V2Ru3Zn in P4/mmm, No. 123 | rev-vdW-DF2 | volume: 13.5 Å³ per atom
MnB2 in P63/mmc, No. 194 | OFR2 (remark: doubtful) | volume: 7.6 Å³ per atom; vs measured: MnB2 (P6/mmm): volume 7.93 Å³/atom (diffraction)